Computed values

CaAgO2 (space group P4/mmm) / r2SCAN / atomic volume 13.0 A^3/atom
stannite copper cadmium tin selenide (space group I-42m), -1% axial strain in the [100] direction / BEEF-vdW / atomic volume 26.1 A^3/atom; vs experimental value: unstrained Cu2CdSnSe4 (I-42m): volume = 24.26 Å³/atom (diffraction)